DFT results

crystal & symmetry & system & method & remark & result & measured \\
\hline
Ir3B2 & #43 & (131) surface plane & r²SCAN & - & surface energy 2.3 J/m2 & - \\
CaCu6Ge2 & #12 & - & r²SCAN & - & volume 16 Å^3/atom & - \\
hexagonal FeInO3 & P63/mmc & - & r2SCAN+U & - & shear modulus of elasticity 75 GPa; modulus of elasticity 198 GPa & - \\
calcite-type InBO3 & #167 & - & r2SCAN+rVV10 & - & volume 10 Å^3/atom & volume = 10.36 Å³/atom (296 K, diffraction) \\
AgAlSeS & Cc & - & strained cells' levels (r2SCAN, without spin-orbit coupling) & - & deformation potential Ξ of the conduction band 5.1 eV & - \\
Y2MnFeO6 & P21/c & - & r2SCAN+U & - & Λ50 (r2SCAN+U phonon BTE, 300 K) 28.6 nm; four-phonon scattering fraction for heat-carrying modes at 300 K from the Boltzmann transport equation with r2SCAN+U 6.5 % & - \\
Ni6BeSi & P4/mmm & gap: HSE06 & Meep, on r2SCAN & - & mask's best-focus shift between two pitches 7.5 nm; dense-line contrast of the mask 94.7 % & - \\
Sr3FeWO7 & #107 & - & r2SCAN+U & - & largest site-resolved magnetic moment 3.86 μ_B; saturation magnetisation μ_0M_s 0.00 T; energy change from FM to the most stable non-FM ordering -395 meV per magnetic atom & - \\
VWB2 & Amm2 & - & r²SCAN & - & theoretical VBM–CBM gap 0.0 eV & - \\
HgBeSe2 & #122 & - & Boltzmann equation in r2SCAN & - & relative coherence contribution to the lattice thermal conductivity at 300 K (BTE, r2SCAN) 8.52 %; r2SCAN anisotropy ratio (max/min) of the lattice thermal conductivity κL at 300 K 1.09; κ_lat along the lowest-conductivity axis (T = 300 K, r²SCAN) 1.39 W/m·K; mean relative phonon linewidth at 300 K (r2SCAN) 3.2 %; mean κ_lat at T = 300 K obtained by solving the phonon Boltzmann equation with r2SCAN force constants 1.47 W/m·K & - \\
CuSnIrS4 & #74 & - & HSE & - & theoretical VBM–CBM gap 1.5 eV & - \\
TbCrO4 & #141 & - & r²SCAN & 4f moments left out & largest site-resolved magnetic moment 0.81 μ_B; saturation magnetisation μ_0M_s 0.15 T; energy change from FM to the most stable non-FM ordering 15 meV per magnetic atom & TbCrO4 (I41/a): ordered moment = 8.97 μB (for Tb, 2 K, neutron powder diffraction) \\
Mg6FeO8 & #225 & - & r2SCAN+U & - & bulk modulus K 153 GPa & - \\
Ga4GeSb2Te & #121 & temperature: 600, bands: hse06, carriers: electrons, doping: 19 & r2SCAN's bands fitted to HSE06's (with spin-orbit coupling) & - & HSE06+SOC band gap of the bands used 0.74 eV & - \\
SrAl2O4 & #14 & - & Boltzmann equation in r2SCAN & - & relative coherence contribution to the lattice thermal conductivity at 300 K (BTE, r2SCAN) 27.17 %; mean relative phonon linewidth at 300 K (r2SCAN) 2.0 % & - \\
La2Te & #62 & - & r2SCAN+rVV10 & - & ΔEf -1.1 eV/atom & - \\
Sc3Ni4Ge4 & #71 & - & phonons alone in r2SCAN, at 300 K & - & r2SCAN electron mean free path at 300 K, including any spin-orbit correction 5.9 nm; phonon-limited electrical resistivity at 300 K 44.69 uOhm cm & - \\
cubic Na3SbSe4 & - & - & r2SCAN+rVV10 & - & magnetic moment per atom 0.0 μ_B/atom & - \\
Ba & #229 & - & HSE & - & crystal density 3.40 g/cm3 & density = 3.6 g/cm³ (bcc) \\
Cu2ScSe3 & #12 & - & Boltzmann equation in r2SCAN & - & relative coherence contribution to the lattice thermal conductivity at 300 K (BTE, r2SCAN) 6.54 %; r2SCAN Boltzmann-equation mean phonon linewidth relative to frequency at 300 K 3.71 % & - \\
InAl2P3 & #9 & - & r²SCAN & - & bulk modulus K 83 GPa & - \\
SrZr(BO3)2 & #148 & - & Boltzmann equation in r2SCAN & - & relative coherence contribution to the lattice thermal conductivity at 300 K (BTE, r2SCAN) 6.29 %; ratio of κL in the most conductive direction to that in the least conductive at 300 K (Boltzmann transport, r²SCAN) 1.49; κ_lat along the lowest-conductivity axis (T = 300 K, r²SCAN) 3.50 W/m·K; r2SCAN Boltzmann-equation mean phonon linewidth relative to frequency at 300 K 2.27 %; mean κ_lat at T = 300 K obtained by solving the phonon Boltzmann equation with r2SCAN force constants 4.66 W/m·K & - \\
Ag2NiMnO4 & #10 & temperature: 300, mass of: Ag, mass: 27.0 & Boltzmann equation in r2SCAN+U, with Ag's mass set to 27 & - & mean relative phonon linewidth at 300 K (BTE, r2SCAN+U, one element's mass changed) 0.79 %; relative coherence contribution to the lattice thermal conductivity at 300 K (BTE, r2SCAN+U, mass of one element modified) 0.76 %; ratio of four-phonon to total scattering for heat-transporting modes at T = 300 K in an r2SCAN+U BTE calculation with the mass of one atomic species altered 11.6 %; Λ50 at 300 K (phonon BTE, r2SCAN+U, mass of one element changed) 66.2 nm & - \\
ordered InSb0.125As0.875 & #216 & - & HSE & without spin-orbit coupling & theoretical VBM–CBM gap 0.1 eV & - \\
YCu4Al2 & #139 & - & r²SCAN & - & ΔEf -0.4 eV/atom & - \\
HgCdPCl & #33 & - & r2SCAN+rVV10 & - & ΔEf -0.5 eV/atom & - \\
ZnBeO2 & #122 & - & a model fitted to full electron-phonon transport (PBEsol, on bands fitted to HSE06's) & - & peak directionally averaged thermoelectric power factor for electrons, predicted by a model fit to full matrix elements 5.0 μW/(cm K²) & - \\
MnNbCl6 & #163 & - & r2SCAN+U & the magnetic order is undecided & largest site-resolved magnetic moment 4.50 μ_B; saturation magnetisation μ_0M_s 0.32 T; energy change from FM to the most stable non-FM ordering 1 meV per magnetic atom & - \\
alpha-Cu3V2O8 & - & - & Boltzmann equation in r2SCAN+U & - & relative contribution of phonon coherences to the lattice thermal conductivity at 300 K (BTE, r2SCAN+U) 15.01 %; average frequency-normalised phonon broadening at 300 K from r2SCAN+U Boltzmann transport calculations 3.93 % & - \\
LaNi4Rh & #65 & - & r²SCAN & - & ΔEf -0.3 eV/atom & - \\
KNiSbO4 & Cm & (111) surface & r2SCAN+U & - & surface energy 0.8 J/m2 & - \\
Hg2ZnSe3 & Imm2 & temperature: 300 & r2SCAN+rVV10 & - & r2SCAN BTE 4ph share of heat-carrying phonon scattering at T = 300 K 45.6 %; phonon mean free path at 50% cumulative lattice thermal conductivity at 300 K (BTE, r2SCAN) 6.6 nm & - \\